1. Nb-Pt compound NbPt (space group R-3m, #166): vdW-DF-cx electronic DOS in a window of about ±0.2 eV centered on the Fermi energy 0.791 states/eV per atom
2. tetragonal Cr2B, -2% (001) biaxial strain: r2SCAN+rVV10 electronic DOS in a window of about ±0.2 eV centered on the Fermi energy 0.710 states/eV per atom, strain energy per atom 14.27 meV/atom, average in-plane normal stress (+ tensile, − compressive) -12.77 GPa
3. Pt-Zn-Cd compound PtZn7Cd (space group Fmm2, #42): HSEsol electronic DOS in a window of about ±0.2 eV centered on the Fermi energy 0.201 states/eV per atom
4. copper hafnium fluoride (CuHfF6) (space group R-3, #148): PBEsol+SOC electronic DOS in a window of about ±0.2 eV centered on the Fermi energy 0.525 states/eV per atom, maximum site-projected spin moment 0.773 Bohr magnetons, magnitude of the largest atomic orbital magnetic moment 0.124 Bohr magnetons
5. V-Au compound VAu7 (space group I4/mmm, #139): OFR2 electronic DOS in a window of about ±0.2 eV centered on the Fermi energy 0.453 states/eV per atom, spin polarization near the Fermi level 37.38 %, maximum site-projected spin moment 2.195 Bohr magnetons
6. L10 FePt (space group P4/mmm), +1.5% shear strain between [110] and [001]: DFT-LDA electronic DOS in a window of about ±0.2 eV centered on the Fermi energy 0.766 states/eV per atom, mean Fermi velocity ⟨v_F⟩ 4.354 10⁵ m/s, spin polarization near the Fermi level -13.77 %, maximum site-projected spin moment 2.694 Bohr magnetons, strain energy per atom 1.331 meV/atom, shear stress σ_s 2.153 GPa; vs expt.: FePt (P4/mmm): ordered moment = 2.8 μB (for Fe, by neutron diffraction, on a bulk sample)
7. ReF6 (space group R-3): rVV10 electronic DOS in a window of about ±0.2 eV centered on the Fermi energy 1.029 states/eV per atom, spin polarization near the Fermi level 99.94 %, maximum site-projected spin moment 0.543 Bohr magnetons
8. Ti4AuAsC2 (space group P-6m2): DFT (PBEsol) electronic DOS in a window of about ±0.2 eV centered on the Fermi energy 0.694 states/eV per atom